HSE06 hybrid DFT run on BeCN2 (P21/c) finished: computed direct band gap = 3.08 eV
r2SCAN+rVV10 run on BeLiO2Rb (Pbcm) finished: density = 3.11 g/cm^3, E_coh = 4.58 eV/atom
DFT (PBE) run on Ga3Ru (P42/mnm) finished: volume per atom = 18.1 Å^3/atom [lab value: volume = 17.56 Å³/atom (diffraction)]
r2SCAN+U run on magnesium metagermanate perovskite (Pnma), no spin finished: computed direct band gap = 3.88 eV [lab value: MgGeO3 (Pbca): optical gap = 5.68 eV (polycrystal, 295 K, diffuse reflectance)]
DFT (PBE) run on LiAl2B6 (R-3m) finished: modulus of rigidity (G) = 123 GPa, Young's modulus of elasticity = 299 GPa
HSE06 hybrid DFT run on AlSiP3 (Pnma) finished: computed direct band gap = 1.90 eV
HSE06 hybrid DFT run on TcAsP3 (P-1) finished: computed direct band gap = 1.27 eV
HSE06 hybrid DFT run on HMn2NaO2 (Cc) finished: computed direct band gap = 3.41 eV
r2SCAN+U run on Cl9Mo2Rb3 (P-3m1) finished: maximum local magnetic moment = 2.07 μB, volume magnetization μ_0M = 0.00 T, min(E_non-FM) − E_FM = -28 meV per magnetic atom
r2SCAN meta-GGA run on N3Ta2Zr4 (P4mm) finished: volume per atom = 14.7 Å^3/atom
DFT (PBE) run on Ga2Zr3 (P4/mbm) finished: density = 6.84 g/cm^3, E_coh = 5.32 eV/atom, electronic density of states at the Fermi level N(E_F) = 1.05 per eV per atom
r2SCAN+U run on CoF4Na (P21/c) finished: density = 3.50 g/cm^3, energy above the convex hull of competing phases = -28 meV atom⁻¹